{"compound": "tetragonal Mn2BaSb2", "space_group": "I4/mmm", "method": "DFT (r2SCAN)", "critical temperature for antiferromagnetic order [K]": 321, "molecular-field ordering temperature [K]": 730, "total magnon bandwidth W_mag [meV]": 82, "minimum spin-wave velocity [km s⁻¹]": 21, "measured": "Néel temperature = 450 K (by magnetic susceptibility, on a single crystal)"}
{"compound": "cubic CoSi(110)/orthorhombic SnS(100) Schottky contact", "method": "r2SCAN+rVV10 with HSE06 band edges", "remark": "this method failed a lab check: a barrier's change between two metals on one substrate", "electron injection barrier [eV]": 0.48}
{"compound": "trigonal AlNaRbF6", "space_group": "P312", "method": "hybrid DFT (HSE06)", "maximum magnitude of the atomic-sphere moment μ(F) [μ_B]": 0.18}
{"compound": "VPd6Ga", "space_group": "P4/mmm", "method": "r2SCAN + spin-orbit coupling", "V orbital moment for magnetization along the c axis [μ_B]": 0.012, "V orbital moment for magnetization along the a axis [μ_B]": 0.012}
{"compound": "monoclinic MnPbI4", "space_group": "C2/m", "method": "r2SCAN + spin-orbit coupling", "magnetocrystalline anisotropy constant [MJ/m³]": 0.0077, "magnetocrystalline anisotropy energy [meV per magnetic atom]": 0.011}
{"compound": "orthorhombic IrTiHf", "space_group": "Imma", "method": "DFT (r2SCAN)", "Hf quadrupolar asymmetry parameter ηQ": 0.02}
{"compound": "SiC(110) (F-43m) covered by trigonal SiO2(10-10)", "method": "r2SCAN+rVV10", "work of separation W_sep [J/m2]": 2.60}
{"compound": "tetragonal Pt6PdIr", "space_group": "P4/mmm", "method": "DFT (r2SCAN)", "magnetic Curie temperature [K]": 160, "ΘCW [K]": 183}
{"compound": "IrSbS", "space_group": "Pca21", "method": "DFT (r2SCAN)", "remark": "signs depend on the cell's orientation", "second-order NLO tensor element d33 [pm/V]": -1.74}
{"compound": "monoclinic FeCaCl6", "space_group": "C2/c", "method": "r2SCAN+U+rVV10", "minimum iron–chlorine bond distance d_min [Å]": 2.30, "minimum calcium–chlorine bond distance d_min [Å]": 2.71}
{"compound": "stannite CdAg2GeSe4", "space_group": "I-42m", "method": "GW (G₀W₀@HSE06)", "calculated E_gap [eV]": 1.31}
{"compound": "hexagonal Ba3BO3P", "space_group": "P6_3/mmc", "system": "n-type carriers", "method": "r2SCAN + spin-orbit coupling", "peak thermoelectric power factor per relaxation time at 900 K [×10¹⁰ W/(m K² s)]": 39}
{"compound": "tetragonal Ga4Pt3IrCa2", "space_group": "P-4m2", "method": "DFT (r2SCAN)", "zz component of the Ir electric-field-gradient tensor in its principal axis system [×10²¹ V/m²]": 16.6, "Ir quadrupolar asymmetry parameter ηQ": 0.00}
{"compound": "YbIr2", "space_group": "Fd-3m", "method": "DFT (r2SCAN)", "⟨V_Bader⟩(Yb) [Å3]": 14.1, "⟨V_Bader⟩(Ir) [Å3]": 19.3}
{"compound": "a-Te41Ge37Sb22", "method": "r2SCAN with HSE06's shift", "remark": "a learned potential made the glass; this method failed a lab check: Tauc gap, between like materials", "calculated Eg (Tauc) [eV]": 0.378}
{"compound": "tetragonal CuPd3Fe2", "space_group": "P4/mmm", "method": "r2SCAN + spin-orbit coupling", "Fe orbital moment for magnetization along the c axis [μ_B]": 0.067, "Fe orbital moment for magnetization along the a axis [μ_B]": 0.055}